DFT results

With DFT (LDA), we obtain for cubic VC a near-Fermi-level density of states (DOS, window half-width ≈ 0.2 eV) of 0.547 states/eV per atom and a mean Fermi velocity ⟨vF⟩ of 4.767 10⁵ m/s.
With DFT-PBEsol, we obtain for trigonal VTaC [P3m1, #156] an atomic volume of 12.2 A^3/atom.
With HSE06@PBE, we obtain for hexagonal Ge3Hf3N8 [P-6, #174] ((0001) in-plane biaxial strain of -2%) a theoretical minimum direct energy gap of 2.805 eV.
Calculations on SiC [P63/mmc] with GFN1-xTB (tight binding) yield an atomic volume of 9.6 A^3/atom. When SiC (24-layer polytype, R3m) is measured, the volume is 10.37 Å³/atom (diffraction).
With GFN1-xTB (tight binding), we obtain for hexagonal MoSSe [P-6m2, #187] (ordering with P-6m2 symmetry, 5% of pairs unlike) (remark: doubtful: it relaxed to a cell whose proportions differ from the given one's by over 8%) an E_rel (reference: P-6m2 ordering, 30% unlike pairs) of 13.77 meV/atom.
With PET-MAD-S 1.6 (machine-learned potential), we obtain for rhombohedral V2Zr2HfN5 [R-3m, #166] a frequency of the lowest Γ-point optical mode (negative values denote imaginary frequencies) of 85.72 cm^-1.
Calculations on orthorhombic Si3GePb2 [F222, #22] with DFT-r2SCAN yield a theoretical band gap of 0.00 eV.
Calculations on rhombohedral FeNi [R-3m, #166] with DFT-r2SCAN yield a net magnetization of 1.77 Bohr magnetons per atom. In experiments on Fe0.5Ni0.5 (alloy, Fm-3m), the saturation moment per atom is 1.69 μB (experimental value quoted from Swartzendruber et al.).
Calculations on HfZrO4 [Cmmm] (+3% biaxial strain in the (001) plane, other dimensions held) with DFT-PBE yield a theoretical minimum direct energy gap of 3.443 eV.
Calculations on WRe2SnTe8 [Pm] with PBE+D3(BJ) yield a near-Fermi-level density of states (DOS, window half-width ≈ 0.4 eV) of 0.627 states/eV per atom.
With revPBE, we obtain for monoclinic BiRbO2 [C2/c, #15] (remark: doubtful: it includes the strain energy of another functional's geometry) an enthalpy of formation of -1.25 eV atom⁻¹.
Calculations on TiWN [Cm] (-2.25% biaxial strain in the (001) plane, other dimensions held) with DFT-PBEsol yield a theoretical band gap of 0.00 eV.
Calculations on anatase-type ZrO2 [I41/amd] with DFT-PBEsol yield a theoretical minimum direct energy gap of 4.103 eV. In experiments on ZrO2 (monoclinic, P21/c), the smallest direct gap is 5.3 eV (electron energy loss spectroscopy).
With DFT-PBEsol, we obtain for tetragonal PbZrBa2O6 [P4/mmm, #123] (-2% strain applied along the [110] axis) an average strain perpendicular to the loading direction of 0.550 %.
Calculations on monoclinic MoVH [Cm, #8] with DFT-PBEsol yield a V-site bond distance averaged over the first neighbor shell of 1.748 Å.
Calculations on YSc2In2N5 [R3m] (-0.75% uniaxial strain along [1-100]) with DFT-PBE yield an a-axis lattice constant of 3.300 Å, a c lattice constant of 40.23 Å, a ρ of 6.251 g/cm3, a mean nearest-neighbour distance of 2.307 Å, a d_min(Y–first shell) of 2.364 Å and a maximum distance from Y to its first-shell neighbors of 2.390 Å.